Calculated properties

Within r²SCAN+rVV10, Ba3GeO (Imma) (remark: has imaginary modes; without LO-TO splitting) is found to have a highest Γ-point phonon frequency of 314 cm⁻¹.
SrAlSiN₃ (P2₁) was studied in DFT (r2SCAN) (remark: without LO-TO splitting), where its highest Γ-point phonon frequency equals 947 cm⁻¹.
Within r²SCAN+rVV10, C₁₈H₂₀CoN₄O₆ (P1̄) (remark: without LO-TO splitting) is found to have a highest Γ-point phonon frequency of 3532 cm⁻¹.
Within r²SCAN+rVV10, LiMnO4·3H2O (P63mc) (remark: without LO-TO splitting) is found to have a highest Γ-point phonon frequency of 3639 cm⁻¹.
Within DFT (r2SCAN), Ag₃RuF₈ (C222) (remark: has imaginary modes; without LO-TO splitting) is found to have a highest Γ-point phonon frequency of 613 cm⁻¹.
Li₂CuW₂O₈ (P1̄) was studied in DFT (r2SCAN) (remark: without LO-TO splitting), where its highest Γ-point phonon frequency equals 895 cm⁻¹. Measurements on it find a highest zone-centre phonon of 908 cm⁻¹ (powder, infrared absorption).
SrNiF₄ (Cmc2₁) was studied in r²SCAN+U (remark: without LO-TO splitting), where its highest Γ-point phonon frequency equals 508 cm⁻¹.
Ag₃Fe(CN)₆ (P3̄1m) was studied in DFT (r2SCAN) (remark: without LO-TO splitting), where its highest Γ-point phonon frequency equals 2225 cm⁻¹.
Within r²SCAN+rVV10, MnRhSe2 (Pmm2) (remark: without LO-TO splitting) is found to have a highest Γ-point phonon frequency of 262 cm⁻¹.
Sr₂FeO₃Br (P4/nmm) was studied in r²SCAN+U+rVV10 (remark: without LO-TO splitting), where its highest Γ-point phonon frequency equals 646 cm⁻¹.
Mg₂InPN₄ (Pmn2₁) was studied in DFT (r2SCAN) (remark: without LO-TO splitting), where its highest Γ-point phonon frequency equals 908 cm⁻¹.
Within DFT (r2SCAN), Mg₂SnTa₂O₈ (C2/c) (remark: has imaginary modes; without LO-TO splitting) is found to have a highest Γ-point phonon frequency of 810 cm⁻¹.
Ho3Ga5O12 (Ia-3d) was studied in DFT (r2SCAN) (remark: without LO-TO splitting), where its highest Γ-point phonon frequency equals 754 cm⁻¹.
NaErO₂ (R3̄m) was studied in DFT (r2SCAN) (remark: without LO-TO splitting), where its highest Γ-point phonon frequency equals 502 cm⁻¹.
WGe₂ (I4/mmm) was studied in DFT (r2SCAN) (remark: without LO-TO splitting), where its highest Γ-point phonon frequency equals 270 cm⁻¹.
Within r²SCAN+rVV10, Ba₃B₂S₆ (C2/c) (remark: without LO-TO splitting) is found to have a highest Γ-point phonon frequency of 862 cm⁻¹.